Ba3Nb8O13 in I4/mmm
functional: r2SCAN+rVV10
volume: 13.8 Å³/atom

YbPt2Pb in Pmma
functional: r2SCAN+rVV10
formation energy: -0.77 eV/atom

Ca2SiS4 (calcium thiosilicate) in Pnma, site: Ca2
functional: an estimate of Eu²⁺'s light (r2SCAN+U ΔSCF and a learned potential's force constants)
estimated Stokes shift of Eu²⁺: 0.27 eV
estimated width of Eu²⁺'s emission band at 300 K: 208 meV

Cs3Ir4Sn4 in I-43m
functional: r2SCAN+rVV10
density: 9.50 g/cm³
cohesive energy: 4.22 eV/atom
states at Fermi level: 0.495 per eV per atom

nordenskiöldine (CaSn(BO3)2)
functional: DFT (PBEsol)
density: 4.17 g/cm³
expt.: density = 4.2 g/cm³ (nordenskiöldine)

Ta-doped MoSe2 (10^20.7 cm⁻³) grown at 1100 °C with an anion share of 0.65
functional: VASP (PBEsol)
log10 of the holes per cm³: 20.70
acceptor level: 0.0840 eV
log10 of the solubility per cm³: 21.18
supersaturation: -0.348 eV

AlB2-type yttrium diboride in P6/mmm
functional: DFT (PBE)
density: 5.06 g/cm³
energy above competing phases: -3 meV/atom
cohesive energy: 6.14 eV/atom
states at Fermi level: 0.32 per eV per atom
expt.: density = 5.05 g/cm³ (AlB2 type, calculated from lattice parameters)

anti-CdI2-type tantalum hemicarbide (01-12) surface
functional: r2SCAN+rVV10
surface energy: 3.47 J/m2

strained Si:As (N_As = 5.7×10¹⁴ cm⁻³, ε = +0.08%)
functional: VASP (r2SCAN)
remark: the next with an even envelope
splitting to the next level: 8.52 meV

ErLuCl6 in R-3
functional: hybrid DFT (HSE06)
remark: 4f levels left out
calculated least direct gap: 6.29 eV

KLi2As in P63/mmc
functional: DFT (r2SCAN)
formation energy: -0.70 eV/atom

ZnInIO6 (110) surface in P42nm, against: SiC
functional: HSE06, with the vacuum from r2SCAN+rVV10
ionisation energy by HSE06: 9.41 eV
electron affinity by HSE06: 6.96 eV

Rh in Fm-3m
functional: DFT (PBE)
volume: 14.0 Å³/atom
expt.: volume = 13.75 Å³/atom (diffraction)

Ag2WS4 (silver tungsten sulfide) in I-42m
functional: DFT (r2SCAN)
formation energy: -0.38 eV/atom

NaLaO2 (sodium lanthanum oxide) in I41/amd
functional: DFT (r2SCAN)
density: 4.91 g/cm³
energy above competing phases: -68 meV/atom
cohesive energy: 5.56 eV/atom

BiSbCl6 in R3
functional: HSE06+D3
calculated band gap: 4.03 eV

Na-doped SnSe (10^19.45 cm⁻³) grown at 700 °C with an anion share of 1
functional: HSE (33% exact exchange) defect energies in mass action
log10 of the holes per cm³: 19.90
log10 of the compensating charge per cm³: 16.49
log10 of the solubility per cm³: 20.07
supersaturation: -0.174 eV

MgTeO4 in Cmmm
functional: DFT (r2SCAN)
formation energy: -1.75 eV/atom

CsPa2As3 in P-3m1
functional: DFT (PBE)
net magnetic moment: 0.00 μB/atom

KLaCu4 in P6/mmm
functional: DFT (PBE)
volume: 23.6 Å³/atom

PbZrMo2S6 in P63/m
functional: DFT (r2SCAN)
volume: 21.9 Å³/atom

BaPrFe2Si6 in P4mm, no spin
functional: DFT (r2SCAN)
density: 5.30 g/cm³

half-Heusler ZrNiSn in F-43m, (100) surface, no spin
functional: r2SCAN+rVV10
surface energy: 2.21 J/m2

Tm5Pd2Bi in I4/mcm
functional: DFT (r2SCAN)
formation energy: -0.78 eV/atom

Na5Lu6AuS12 in C2
functional: hybrid DFT (HSE06)
formation energy: -1.89 eV/atom

EuOs2Si2 in I4/mmm
functional: DFT (r2SCAN)
net magnetic moment: 1.40 μB/atom

BiSCl (bismuth sulfochloride) in P21/m
functional: hybrid DFT (HSE06)
calculated band gap: 2.06 eV
expt.: BiSCl (Pnma): band gap = 1.89 eV (experimental value quoted from Springer Materials)

LaGaSi in I41md
functional: DFT (r2SCAN)
formation energy: -0.81 eV/atom

zircon-type scandium phosphate in I41/amd
functional: GW (G0W0 from r2SCAN)
calculated band gap: 8.01 eV
expt.: optical gap = 7.5 eV (powder, exciton peak in VUV luminescence excitation spectrum)

KAs4O6I (0001) surface in P6/mmm
functional: DD-RSH-CAM, with the vacuum from r2SCAN+rVV10
ionisation energy by DD-RSH-CAM: 7.05 eV
electron affinity by DD-RSH-CAM: 2.54 eV

LaRh6InGe3 in P-6m2
functional: DFT (r2SCAN)
net magnetic moment: 0.00 μB/atom

HoPt2Si2 in P4/nmm
functional: DFT (r2SCAN)
formation energy: -1.16 eV/atom